At the DFT-r2SCAN level, C3 Mn4 O1 [Cmmm] shows a total magnetic moment per atom of 1.55 μ_B/atom.
At the r²SCAN+D3(BJ) level, AsSe2 [R-3m] shows a calculated band gap E_g of 0.00 eV.
At the DFT-r2SCAN level, Hg1 In3 Sr1 [I4mm] shows a calculated density of 7.519 g/cm3, an average nearest-neighbor distance ⟨d_NN⟩ of 2.989 Å, an a-axis length of 4.709 Å, a c-axis lattice parameter of 12.60 Å and a ⟨d⟩ from the Hg site to its 5 NNs of 2.897 Å.
According to DFT-PBEsol, Ag1 As1 Sn1 [C2] has a calculated band gap E_g of 0.00 eV.
At the DFT-HSE06 level, Ca2MgAsN [P4/mmm] shows an elastic constant C44 of 67.35 GPa, a ν_VRH of 0.170, a polycrystalline P-wave velocity of 6.813 km s⁻¹, a transverse wave speed c_T in a polycrystalline solid of 4.296 km s⁻¹ and a θ_D from the mean sound velocity of 526.0 K.
According to DFT-PBEsol, ZrTi2PdNi3P4 [Pm] (+1.5% biaxial strain in the (001) plane) has a density of electronic states g(E) within roughly 0.4 eV on either side of the Fermi level of 0.458 states/eV per atom, an E_strained − E_unstrained of 5.348 meV/atom and an average in-plane stress (tensile positive) of 4.173 GPa.
At the DFT-PBEsol level, F6 Li1 Ni1 Rb2 [Fm3̄m] shows a density of electronic states g(E) within roughly 0.2 eV on either side of the Fermi level of 0.441 states/eV per atom, a spin polarisation in the vicinity of the Fermi level of 100 % and a largest on-site spin moment of 0.782 Bohr magnetons.
At the PET-OMat-S (machine-learned potential) level, Pt4Ni [I4/mmm] shows a ΔE_f of -0.05 eV atom⁻¹.
At the r²SCAN+rVV10 level, Ge1 Sn1 Te3 [P3̄1m] ((0001)-plane biaxial strain: -2%) shows a density of electronic states g(E) within roughly 0.2 eV on either side of the Fermi level of 0.329 states/eV per atom, an E_strained − E_unstrained of 6.476 meV/atom and an average in-plane stress (tensile positive) of -1.592 GPa.
According to TPSS, Mg1 Sb2 Sr1 Zn1 [Cmc2₁] (remark: doubtful: it includes the strain energy of another functional's geometry) has a ΔE_f of -0.61 eV atom⁻¹.
At the DFT-PBEsol level, Ag3 La2 Pt3 [Amm2] ((001)-plane biaxial strain: +2.4%) shows a density of electronic states g(E) within roughly 0.2 eV on either side of the Fermi level of 0.502 states/eV per atom, an E_strained − E_unstrained of 9.118 meV/atom and an average in-plane stress (tensile positive) of 2.531 GPa.
At the BLYP level, Fe3 Sn1 [P6₃/mmc] ((101̄0)-plane biaxial strain: +1%) shows a total magnetic moment per atom of 1.62 μ_B/atom. Experimentally, unstrained Fe3 Sn1 (P63/mmc) has a saturation moment per atom of 1.7 μB (single crystal, 2 K, SQUID magnetometry).
At the DFT-HSE06 level, germanium tetrahydride [P2₁2₁2₁] shows a calculated band gap E_g of 7.22 eV.
At the DFT-r2SCAN level, Ag2 Bi1 La1 O2 Se2 [P4mm] shows a hole effective mass (harmonic mean over directions) of 0.694 m0.
According to DFT-PBEsol, ZnPo [P63mc] (+3% biaxial strain in the (0001) plane) has an E_strained − E_unstrained of 13.83 meV/atom and an average in-plane stress (tensile positive) of 2.286 GPa.
According to SG4, Al2 Au5 Ca2 [P4/mmm] ((100)-plane biaxial strain: -0.5%) (remark: doubtful) has a density of electronic states g(E) within roughly 0.2 eV on either side of the Fermi level of 0.411 states/eV per atom.